hafnium titanium tin sulfide (Hf<sub>2</sub>Ti<sub>2</sub>SnS<sub>10</sub>) (space group C2/m), two-dimensional crystal, 1 monolayer; rVV10; computed E<sub>g</sub>^dir: 0.857 eV
francium rubidium antimonide (Fr<sub>2</sub>RbSb) (space group P6<sub>3</sub>/mmc), (0001) face, film thickness 6.0 Å; HSE06; computed E<sub>g</sub>^dir: 0.774 eV
In2TeMoO8 (space group Cmmm), (010) surface, 10.4 Å film; HSE06; computed E<sub>g</sub>^dir: 0.716 eV
strontium iridium cobalt oxide (SrIrCoO<sub>6</sub>) (space group P312); HSE06 (remark: doubtful); computed E<sub>g</sub>^dir: 1.155 eV
Li<sub>2</sub>BrI (space group I-42d), (110) face, film thickness 4.3 Å; HSEsol; computed E<sub>g</sub>^dir: 5.922 eV
RbAlO2 (space group I-42d), (110) surface, 4.0 Å film; WC; computed E<sub>g</sub>^dir: 2.729 eV
RaLi<sub>2</sub>GeSe<sub>4</sub> (space group I-42m), (100) face, film thickness 10.5 Å; N12-SX; computed E<sub>g</sub>^dir: 2.722 eV
sodium silver chloride (NaAg<sub>2</sub>Cl<sub>3</sub>) (space group I4/mmm), (100) face, film thickness 7.8 Å; HSE06; computed E<sub>g</sub>^dir: 3.184 eV
lead cadmium sulfide (Pb<sub>4</sub>CdS<sub>5</sub>) (space group I4), (110) face, film thickness 12.9 Å; HISS; computed E<sub>g</sub>^dir: 2.250 eV
Ba<sub>2</sub>SeH<sub>2</sub> (space group P-3m1), (10-11) face, film thickness 17.3 Å; PBEsol; computed E<sub>g</sub>^dir: 2.041 eV
SnPb<sub>3</sub>Se<sub>2</sub>Te<sub>2</sub> (space group Cm), (010) face, film thickness 4.4 Å; HISS; computed E<sub>g</sub>^dir: 1.942 eV
barium magnesium sulfide (BaMgS<sub>2</sub>) (space group Pnma); HSE06; computed E<sub>g</sub>^dir: 3.381 eV; hole effective mass (harmonic mean over directions): 0.738 m0
Rb2PdO2 (space group Cmc21), (010) surface, 22.3 Å film; MS1; computed E<sub>g</sub>^dir: 0.526 eV
SnCs<sub>2</sub>Br<sub>4</sub>I<sub>2</sub> (space group I4/mmm), (100) face, film thickness 4.0 Å; HSE06; computed E<sub>g</sub>^dir: 2.622 eV; vs expt.: SnCs2Br4I2 (alloy, Fm-3m): optical gap = 1.63 eV (film, UV-vis-NIR absorption edge)
scheelite-type ReRbO<sub>4</sub>, (001) face, film thickness 9.7 Å; AM05; computed E<sub>g</sub>^dir: 4.237 eV
cadmium zinc telluride (CdZn<sub>2</sub>Te<sub>3</sub>) (space group Imm2), (010) face, film thickness 6.6 Å; HISS; computed E<sub>g</sub>^dir: 2.768 eV
Ba<sub>4</sub>N<sub>2</sub>HBr (space group R-3m), (11-20) face, film thickness 6.0 Å; LDA; computed E<sub>g</sub>^dir: 0.677 eV
LuCuO3 (space group Pnma), (100) surface, 6.1 Å film; HSE12s+SOC; computed E<sub>g</sub>^dir: 2.264 eV
Sn<sub>2</sub>PbS<sub>2</sub>Se (space group Cmc2<sub>1</sub>), (110) face, film thickness 11.3 Å; HISS (remark: doubtful: the cell's symmetry or starting geometry may have kept it from a lower structure); computed E<sub>g</sub>^dir: 2.197 eV
rhombohedral BiBaO<sub>3</sub>, (10-10) face, film thickness 7.1 Å; HSE06; computed E<sub>g</sub>^dir: 2.115 eV
lead hafnium oxide (PbHfO<sub>3</sub>) (space group P2<sub>1</sub>/m), (010) face, film thickness 10.3 Å; HSE06; computed E<sub>g</sub>^dir: 3.766 eV; vs expt.: bulk PbHfO3 (perovskite, Pbam): band gap = 3.4 eV (optical measurement)
scandium indium nitride (ScIn<sub>2</sub>N<sub>3</sub>) (space group Immm), (010) face, film thickness 9.3 Å; HSEsol; computed E<sub>g</sub>^dir: 1.583 eV
scandium gallium aluminum nitride (Sc<sub>2</sub>Ga<sub>3</sub>AlN<sub>6</sub>) (space group C2/m); rev-vdW-DF2; computed E<sub>g</sub>^dir: 1.776 eV
anatase TiO2 (space group I41/amd), (110) surface, 5.3 Å film; HSE06; computed E<sub>g</sub>^dir: 4.416 eV; vs expt.: bulk TiO2 (anatase, I41/amd): smallest direct gap = 3.5 eV
double perovskite La<sub>2</sub>LiSbO<sub>6</sub>, (010) face, film thickness 11.5 Å; HSE06; computed E<sub>g</sub>^dir: 4.103 eV
calcium niobium nitride (Ca<sub>2</sub>NbN<sub>3</sub>) (space group C2/c); HSE06; computed E<sub>g</sub>^dir: 2.596 eV
bismuth tantalum oxide (BiTaO<sub>4</sub>) (space group Cm), (010) face, film thickness 3.9 Å; HSE06; computed E<sub>g</sub>^dir: 4.657 eV; vs expt.: bulk BiTaO4 (P-1): band gap = 2.77 eV (powder, UV-visible diffuse reflectance)
thallium zirconium bromide (Tl<sub>2</sub>ZrBr<sub>6</sub>) (space group C2/m), (110) face, film thickness 11.9 Å; TM (remark: doubtful: the cells may differ in a second way, such as a distortion that only some of them made, so their differences needn't come from the stated change); computed E<sub>g</sub>^dir: 2.920 eV
WMoS3Se (space group Pmc21); HSE06+D3; computed E<sub>g</sub>^dir: 2.074 eV
Mo<sub>4</sub>Se<sub>7</sub>S (space group R3m); HSEsol; computed E<sub>g</sub>^dir: 1.859 eV
sodium aluminum selenide (NaAlSe<sub>2</sub>) (space group I4/mcm), (100) face, film thickness 3.8 Å; GW (G₀W₀@r2SCAN); computed E<sub>g</sub>^dir: 5.650 eV
Al<sub>2</sub>GaAs<sub>2</sub>Sb (space group Imm2), (010) face, film thickness 12.4 Å; HSE12s; computed E<sub>g</sub>^dir: 1.778 eV